Computed values

With PBEsol, we obtain for zinc blende MnAs a DOS within ~0.2 eV of EF of 0.810 states/eV per atom, a ⟨vF⟩ of 4.928 10⁵ m/s, a spin polarisation near the Fermi level of -4.58 %, a largest on-site spin moment of 3.215 μ_B and an energy per atom referenced to the Pnma structure of 648.5 meV/atom. Experimentally, MnAs (P63/mmc) has an ordered moment of 3.3 μB (for Mn, at 4 K, by neutron diffraction).
Calculations on RhCo in Pm-3m with WC yield a DOS within ~0.2 eV of EF of 1.500 states/eV per atom, a ⟨vF⟩ of 2.974 10⁵ m/s, a spin polarisation near the Fermi level of -80.78 % and a largest on-site spin moment of 2.189 μ_B.
Calculations on NbW2Ta in P4mm, no. 99 with PBE yield a DOS within ~0.2 eV of EF of 0.596 states/eV per atom and a ⟨vF⟩ of 7.222 10⁵ m/s.
Calculations on Ni3In2Bi2 in C2/m, no. 12 ((100) biaxial strain, ε = +4.5%) with r2SCAN yield a DOS within ~0.2 eV of EF of 0.567 states/eV per atom, a strain energy per atom of 24.04 meV/atom and a mean biaxial stress (tension positive) of 3.829 GPa.
Calculations on W2VN3 in Immm, no. 71 with revPBE (remark: not the ground state) yield a DOS within ~0.2 eV of EF of 0.630 states/eV per atom, a spin polarisation near the Fermi level of 39.41 % and a largest on-site spin moment of 1.667 μ_B.
Calculations on ZnFeSe2 in P-4m2, no. 115 with LDA (remark: not the ground state) yield a DOS within ~0.2 eV of EF of 1.007 states/eV per atom, a ⟨vF⟩ of 1.306 10⁵ m/s, a spin polarisation near the Fermi level of -71.86 % and a largest on-site spin moment of 3.072 μ_B.
With PBEsol, we obtain for La2FeAlO6 in R-3, no. 148 ((0001) biaxial strain, ε = +1.6%) (remark: doubtful: the cells may be in different spin or electronic states, so their differences needn't come from the stated change) a DOS within ~0.2 eV of EF of 0.780 states/eV per atom, a spin polarisation near the Fermi level of -28.86 %, a largest on-site spin moment of 2.490 μ_B, a strain energy per atom of 33.28 meV/atom and a mean biaxial stress (tension positive) of 1.697 GPa.
Calculations on Au2Cl3 in R-3c, no. 167 (keeping the Li2Cl3 lattice) with LDA yield a DOS within ~0.2 eV of EF of 0.694 states/eV per atom.
With PBEsol, we obtain for Pd6GeSi2 in P-62m, no. 189 a DOS within ~0.2 eV of EF of 0.197 states/eV per atom.
Calculations on MnSbO3 in R3m, no. 160 ((0001) biaxial strain, ε = -1%) with PBEsol yield a DOS within ~0.2 eV of EF of 0.139 states/eV per atom, a spin polarisation near the Fermi level of 98.91 %, a largest on-site spin moment of 3.640 μ_B, a strain energy per atom of 2.187 meV/atom and a mean biaxial stress (tension positive) of -2.590 GPa.
With rSCAN, we obtain for Ti2PdNiSi4 in Pm, no. 6 (+4.5% shear deformation between [010] and [001]) (remark: doubtful) a DOS within ~0.2 eV of EF of 0.282 states/eV per atom.
Calculations on MnFe2Ni5 in C222, no. 21 ((001) biaxial strain, ε = +3%) with PBEsol yield a DOS within ~0.2 eV of EF of 0.914 states/eV per atom, a spin polarisation near the Fermi level of -51.10 %, a largest on-site spin moment of 3.112 μ_B, a strain energy per atom of 21.76 meV/atom and a mean biaxial stress (tension positive) of 10.22 GPa.
Calculations on Ti2MnFe in P4/mmm, no. 123 ((001) biaxial strain, ε = +1.5%) with PBE+D2 yield a DOS within ~0.2 eV of EF of 0.623 states/eV per atom, a ⟨vF⟩ of 3.878 10⁵ m/s, a spin polarisation near the Fermi level of -49.87 % and a largest on-site spin moment of 0.797 μ_B.
With rev-vdW-DF2, we obtain for ZnCu2SnO4 in P4mm, no. 99 (external pressure of 6 GPa) a DOS within ~0.2 eV of EF of 0.341 states/eV per atom.
With rev-vdW-DF2, we obtain for GeMo2SnTe6 in R3, no. 146 ((0001) biaxial strain, ε = -1.5%) a DOS within ~0.2 eV of EF of 0.518 states/eV per atom, a spin polarisation near the Fermi level of 74.68 %, a largest on-site spin moment of 1.840 μ_B, a strain energy per atom of 2.978 meV/atom and a mean biaxial stress (tension positive) of -0.952 GPa.
Calculations on Ti2SiGe in Pmma, no. 51 ((010) biaxial strain, ε = +1%) with SCAN yield a DOS within ~0.2 eV of EF of 0.418 states/eV per atom, a strain energy per atom of 2.245 meV/atom and a mean biaxial stress (tension positive) of 1.893 GPa.
Calculations on AlB2-type ZrB2 in P6/mmm, no. 191 (ε_biax = -3.6% in the (0001) plane, all other strains zero) with rSCAN yield a DOS within ~0.2 eV of EF of 0.089 states/eV per atom, a strain energy per atom of 57.05 meV/atom and a mean biaxial stress (tension positive) of -26.61 GPa.
With PBEsol, we obtain for AgCuSn8 in C222, no. 21 a DOS within ~0.2 eV of EF of 0.471 states/eV per atom.
With r2SCAN, we obtain for RhPtAl2 in P4/mmm, no. 123 ((001) biaxial strain, ε = -1.5%) a DOS within ~0.2 eV of EF of 0.474 states/eV per atom, a ⟨vF⟩ of 5.101 10⁵ m/s, a strain energy per atom of 7.240 meV/atom and a mean biaxial stress (tension positive) of -4.918 GPa.
Calculations on CrFeB4 in P-6m2, no. 187 (uniaxial strain ∥ [1-100]: -2%) with PW91 yield a DOS within ~0.2 eV of EF of 0.466 states/eV per atom.
With PBEsol, we obtain for LaPdRuSn2 in I-4m2 (+0.8% uniaxial strain along [001]) a DOS within ~0.2 eV of EF of 0.615 states/eV per atom, a strain energy per atom of 0.318 meV/atom and a uniaxial stress (tension positive) of 0.703 GPa.
With PBEsol, we obtain for MoN in P63/mmc, no. 194 (under uniaxial strain of +2.4% in the [0001] direction, other dimensions fixed) (remark: doubtful: the average over energy may be far from the value at the Fermi level itself, and can even change the other way) a DOS within ~0.2 eV of EF of 0.399 states/eV per atom.
With WC, we obtain for Co6PtNi in P-6m2, no. 187 (uniaxial strain ∥ [11-20]: -1%) a DOS within ~0.2 eV of EF of 0.690 states/eV per atom, a spin polarisation near the Fermi level of -50.08 % and a largest on-site spin moment of 1.725 μ_B.
With PBE, we obtain for AgGaSeTe in P3m1, no. 156 (uniaxial strain ∥ [0001]: -2.4%) a DOS within ~0.2 eV of EF of 0.357 states/eV per atom and a ⟨vF⟩ of 6.253 10⁵ m/s.